DFT results

PBEsol run on orthorhombic Ti2CrN3 (Immm), -1.6% (001) biaxial strain finished: atomic volume = 8.9 Å³ per atom
PET-OMat-S (machine-learned potential) run on AuZr2 (I4/mmm) finished: atomic volume = 21.3 Å³ per atom; vs lab value: volume 20.52 Å³/atom (diffraction)
PBEsol run on orthorhombic RuCoNiGe6 (Imm2) finished: atomic volume = 15.4 Å³ per atom
Tersoff (force field) run on wurtzite SiGe (P63mc), +2.4% [11-20] uniaxial strain finished: atomic volume = 21.6 Å³ per atom
PBE run on monoclinic ZrTiPt2Si4 (Pm), -1.5% (010) biaxial strain finished: atomic volume = 15.1 Å³ per atom
PBEsol run on W3Mo2Si10 (Fmmm), +4.5% uniaxial strain along [100] finished: atomic volume = 13.8 Å³ per atom
PBEsol run on orthorhombic CdSnO3 (Pnma) finished: atomic volume = 12.2 Å³ per atom
r2SCAN run on hexagonal SiC (P-6m2) finished: atomic volume = 9.0 Å³ per atom; vs lab value: SiC (R3m): volume 10.33 Å³/atom (diffraction)
PBE run on orthorhombic NdCo3Si2 (Imma) finished: atomic volume = 14.1 Å³ per atom
PBEsol run on CdHg2Te3 (C2), -0.75% uniaxial strain along [100] finished: atomic volume = 30.0 Å³ per atom
MEAM (force field) run on trigonal C5Si7 (P3m1), at 6 gigapascals finished: atomic volume = 11.3 Å³ per atom
PET-OMat-S (machine-learned potential) run on zinc-blende FeN (F-43m) finished: atomic volume = 9.4 Å³ per atom; vs lab value: volume 9.99 Å³/atom (diffraction)